DFT results

Task: estimate the hybrid DFT (HSE06) result for Li$_2$Ge$_3$Te$_2$O$_{13}$ in P$\bar{3}$.
Answer: theoretical band gap 3.87 eV

Q: What does hybrid DFT (HSE06) give for r-BS in R-3m?
A: The theoretical band gap is 2.92 eV.
When BS (R-3m) is measured, the band gap is 3.1 eV (rhombohedral layered r-BS, powder, 300 K, UV-visible absorption spectroscopy).

Q: What does DFT (r2SCAN) give for Yb$_2$PaN$_3$ in C2/m?
A: The theoretical band gap is 0.00 eV.

Task: estimate the DFT (r2SCAN) result for La$_4$Sc$_4$PS$_{10}$Cl in P1.
Answer: theoretical band gap 1.58 eV

Task: estimate the hybrid DFT (HSE06) result for Dy$_2$Pt$_2$O$_7$ pyrochlore (remark: 4f levels left out).
Answer: theoretical band gap 3.11 eV

Q: What does hybrid DFT (HSE06) give for Ba3Si2Se2 in P21/m?
A: The theoretical band gap is 1.65 eV.

Q: What does DFT (r2SCAN) give for Cs2TeI6 in Fm-3m?
A: The theoretical band gap is 1.61 eV.
As measured, Cs2TeI6 (Fm-3m) has a band gap of 1.5 eV (indirect).

Q: What does hybrid DFT (HSE06) give for NdTaO$_4$ in P2$_1$/c (remark: 4f levels left out)?
A: The theoretical band gap is 5.22 eV.

Q: What does hybrid DFT (HSE06) give for Rb$_2$CuAlAs$_2$ in Ibam?
A: The theoretical band gap is 1.33 eV.

Q: What does r2SCAN+rVV10 give for Ba$_2$Nd$_2$Cd$_2$H in I4/mmm (remark: 4f levels left out)?
A: The theoretical band gap is 0.00 eV.

Task: estimate the r2SCANh result for PdIn$_{16}$Ge$_7$S$_{32}$ in C2/m.
Answer: theoretical band gap 1.13 eV

Task: estimate the r2SCAN+U+rVV10 result for Cu(HSO$_4$)$_2$ in P2$_1$/c.
Answer: theoretical band gap 2.26 eV